Computed values

formula; symmetry; theory; remark; result; lab value
Sr3Cr2O8; R-3m; r2SCAN+rVV10; -; spin contribution to the Cr magnetic moment 0.75 μ_B; -
SrBi2O6; P-31m; HSEsol; -; calculated minimum direct band gap 3.14 eV; -
PbAlO(BO3); Pnma; revTPSS; -; bulk elastic modulus 79 GPa; -
spinel Co3O4; -; optB88-vdW; without LO-TO splitting; ω_max(Γ) 632 cm⁻¹; highest zone-centre phonon 691 cm⁻¹ (normal cubic spinel, Raman)